In₂GaP₃ [P3m1] / HSE06@PBE / computed band gap: 1.46 eV
Al₃PAs₂ [Imm2] / PBEsol+D3(BJ) / computed band gap: 1.32 eV
laffittite (AgHgAsS₃) / LDA / computed band gap: 1.13 eV [lab value: optical gap = 1.9 eV (at an unstated temperature)]
ordered Cd₀.₅Hg₀.₅S [P3m1], uniaxially strained by -2% along [0001] / HSE06@PBE / computed band gap: 1.18 eV